monoclinic RuV7Ba3CsAs8 [C2] | r²SCAN | bulk modulus B: 60 GPa
BiNi2ScO6 [Pmc21] | r2SCAN+U | bulk modulus B: 170 GPa
SrPb2 [P-3m1] | r2SCAN+rVV10 | bulk modulus B: 35 GPa
monoclinic iron orthovanadate [Cc] | r2SCAN+U | bulk modulus B: 119 GPa [experiment: FeVO4 (P2/c): bulk modulus 174 GPa (high-pressure powder XRD)]
orthorhombic Nb5HfSc3ZnN10 [C222_1] | r²SCAN | bulk modulus B: 280 GPa
orthorhombic InGeSb [Pmn2_1] | r2SCAN+rVV10 | bulk modulus B: 50 GPa
Si3B22C4 [Cm] | r²SCAN | bulk modulus B: 221 GPa
BaRuF6 [R-3] | r²SCAN | bulk modulus B: 42 GPa
monoclinic WNb2O5I6 [C2] | r2SCAN+D4 | bulk modulus B: 21 GPa
monoclinic Li4C3 [C2/m] | r²SCAN | bulk modulus B: 63 GPa
hexagonal GaIrCr [P-62m] | r²SCAN | bulk modulus B: 182 GPa
tetragonal Hg2IF [P-42_1m] | r2SCAN+rVV10 | bulk modulus B: 26 GPa
cubic Ni20V3P6 [Fm-3m] | r²SCAN | bulk modulus B: 206 GPa
AlB2P3 [Imm2] | r²SCAN | bulk modulus B: 132 GPa
trigonal AlMn6Ti4Ge [P-3m1] | r²SCAN | bulk modulus B: 85 GPa
tetragonal MgNaAs [P4/nmm] | r²SCAN | bulk modulus B: 37 GPa
tetragonal W5Si [P4/nmm] | r²SCAN | bulk modulus B: 300 GPa
orthorhombic AlNiNa2O4 [Imma] | r²SCAN | bulk modulus B: 153 GPa
rhombohedral NbZrCo2F12 [R-3] | r2SCAN+U+rVV10 | bulk modulus B: 27 GPa
tetragonal MnTiH [P4/nmm] | r²SCAN | bulk modulus B: 106 GPa
orthorhombic copper(II) metasilicate [Pbcm] | r2SCAN+U | bulk modulus B: 50 GPa
orthorhombic Al6Ni7Na3O24 [Amm2] | r²SCAN | bulk modulus B: 86 GPa
α-quartz silicon(IV) oxide | PBEsol | bulk modulus B: 32 GPa [experiment: bulk modulus 37.4 GPa (α-quartz, isothermal, Voigt-Reuss-Hill average from single-crystal data, ultrasonic)]
Nb3Mo [Fm-3m] | r²SCAN | bulk modulus B: 197 GPa [experiment: Nb0.75Mo0.25 (alloy, Im-3m): bulk modulus 188.8 GPa (298 K, ultrasonic pulse superposition)]